| Crystal | Symmetry | System | measured | Theory | Remark | Result |
|---|---|---|---|---|---|---|
| GaS | - | sheet, -1.5% uniaxial strain in its plane, at right angles to a shortest lattice vector | - | GLLB-SC | - | computed minimum direct energy gap 4.609 eV |
| Ir | Im-3m | - | - | DFT-PBE | - | mean density of states in a window of roughly ±0.2 eV centred on EF 1.723 states/eV per atom; mean magnitude of the group velocity on the Fermi surface 3.920 10⁵ m/s; spin polarisation of the electronic states near the Fermi level -17.32 %; maximum site-projected spin moment 0.480 μ_B; energy relative to the face-centred cubic (fcc) structure 608.6 meV per atom |
| magnesium germanium nitride | P3m1 | (0001) in-plane biaxial strain of -0.8% | - | PET-MAD-S 1.6 (machine-learned potential) | - | strain energy 1.624 meV per atom; ⟨σ∥⟩ (tension positive) -2.760 GPa |
| γ-tin nitride | - | 3 GPa | - | GLLB-SC | doubtful | hole conductivity effective mass (directional harmonic mean) 1.357 m0 |
| cubic rubidium hexaiodoplatinate | - | +3% equibiaxial strain in (001), other strain components zero | unstrained Rb2PtI6 (Fm-3m): optical gap = 1.33 eV (powder) | DFT-HSE06 | - | computed minimum direct energy gap 1.354 eV |
| ordered In0.75Ga0.25Se | Pm | uniaxially strained by -3.6% along [100] | - | PBE+D3(BJ) | - | unit-cell parameter a 6.635 Å; lattice constant b 4.011 Å; lattice parameter c 16.60 Å; ρ 5.489 g/cm^3; average nearest-neighbour interatomic distance 2.575 Å; shortest bond length from Se to its first coordination sphere 2.462 Å |
| theta-alumina | - | +1.6% equibiaxial strain in (001), other strain components zero | unstrained Al2O3 (sapphire, R-3c): band gap = 9.0 eV (300 K) | HSE06@PBE | - | computed minimum direct energy gap 6.411 eV |
| Hf4S7Se | R3m | - | - | DFT-PBE | - | volume per atom 23.8 Å³/atom |
| Ni3Ru3Fe2 | Pmmm | uniaxially strained by -1.2% along [010] | - | DFT-PBEsol | - | net magnetic moment μ 0.77 μB per atom |
| HfSi3O8 | Immm | - | - | MACE-MPA-0 (machine-learned potential) | - | volume per atom 9.2 Å³/atom |
| Zn3SeTe2 | P-3m1 | - | - | MACE-MPA-0 (machine-learned potential) | - | formation energy -0.27 eV atom⁻¹ |
| VTiO4 | Pc | (010) in-plane biaxial strain of -1.5% | - | DFT-PBEsol | - | distance from Ti to its farthest first-shell neighbor 2.035 Å; lattice strain perpendicular to the (010) planes 1.705 % |
| NaBiSSe | I41md | -1.5% biaxial strain in the (110) plane | - | DFT-PBE | - | volume per atom 25.0 Å³/atom |
| KBaZrNbO6 | F-43m | +1.6% biaxial strain in the (001) plane | - | DFT (LDA) | doubtful: the result may have an error that comes from the set-up or the analysis | average electron effective mass 0.47 m0 |
| Ni4Pt3 | C2/m | without spin polarization | - | DFT-r2SCAN | doubtful: it includes the strain energy of another functional's geometry | E − E(FM start) 162.3 meV per Ni atom |
| ordered Sn0.2Si0.8C | P3m1 | (0001) in-plane biaxial strain of -2.4% | - | PET-OMat-S (machine-learned potential) | - | strain energy 20.24 meV per atom; ⟨σ∥⟩ (tension positive) -12.09 GPa |
| ordered Sn0.2Ge0.8S0.4Se0.6 | R3m | - | - | PET-OMat-S (machine-learned potential) | - | formation energy -0.26 eV atom⁻¹ |
| CsCl-type YMg | - | - | volume = 27.37 Å³/atom (diffraction) | DFT-PBEsol | - | volume per atom 26.5 Å³/atom |
| CuP2BiSe6 | P-31c | - | band gap = 1.2 eV (powder, 295 K, diffuse reflectance) | DFT-HSE06 | - | computed energy gap 1.57 eV |
| gray tin (tin) | - | 0.5 GPa | Sn (Fd-3m) at ambient pressure: volume = 34.19 Å³/atom (diffraction) | PET-MAD-S 1.6 (machine-learned potential) | - | volume per atom 35.2 Å³/atom |
| magnesium scandium sulfide | Fd-3m | - | - | WC | - | lowest optical-branch frequency at the BZ center (negative for an imaginary mode) 81.50 cm-1 |
| Cd3ZnTe2Se2 | Cmm2 | -0.75% uniaxial strain along [010] | - | DFT (LDA) | - | average electron effective mass 0.05 m0 |
| CsCuO2 | Cmcm | -1.5% biaxial strain in the (001) plane | - | DFT-PBEsol | doubtful | mean electronic dielectric constant ε∞ 4.159; directionally averaged long-wavelength refractive index 2.039 |
| Cu2OS | R-3m | - | - | SCAN | - | mean density of states in a window of roughly ±0.2 eV centred on EF 0.521 states/eV per atom; mean magnitude of the group velocity on the Fermi surface 4.786 10⁵ m/s |
| Bi2BrICl4 | - | sheet, +1.5% biaxial strain in its plane | - | DFT-PBEsol | - | average nearest-neighbour interatomic distance 2.771 Å; geometric thickness (center to center of the outermost atoms) 3.595 Å; shortest bond length from Bi to its first coordination sphere 2.697 Å; distance from Bi to its farthest first-shell neighbor 3.066 Å |
| TaNb2TiC4 | P2/m | (100) in-plane biaxial strain of +2.4% | - | PET-OMat-S (machine-learned potential) | - | strain energy 19.82 meV per atom; ⟨σ∥⟩ (tension positive) 11.81 GPa |
| InGaSb2 | P3m1 | -1% uniaxial strain along [11-20] | - | PBE+D3 | - | strain energy 0.663 meV per atom; applied uniaxial stress (σ > 0 for tension) -0.635 GPa |
| SnCdCu2O4 | P-3m1 | - | - | SevenNet-l3i5 (machine-learned potential) | without LO-TO splitting | highest optical phonon frequency at Γ 710 cm-1 |
| ordered Mg0.5Zn2.5SnTe4 | P3m1 | - | - | DFT-PBE | - | average electron effective mass 0.64 m0 |
| Hg4ZnTe5 | I-4m2 | - | - | PET-OMAD-S (machine-learned potential) | - | volume per atom 33.2 Å³/atom |
| Ni2MnSi | Fm-3m | - | - | DFT-PBE | - | spin polarisation of the electronic states near the Fermi level -27.72 %; maximum site-projected spin moment 3.154 μ_B |
| NiCoFe2 | P-6m2 | +2% equibiaxial strain in (11-20), other strain components zero | - | DFT-PBEsol | - | mean density of states in a window of roughly ±0.2 eV centred on EF 1.236 states/eV per atom; mean magnitude of the group velocity on the Fermi surface 2.295 10⁵ m/s; spin polarisation of the electronic states near the Fermi level -46.78 %; maximum site-projected spin moment 2.333 μ_B; strain energy 6.098 meV per atom; ⟨σ∥⟩ (tension positive) 5.408 GPa |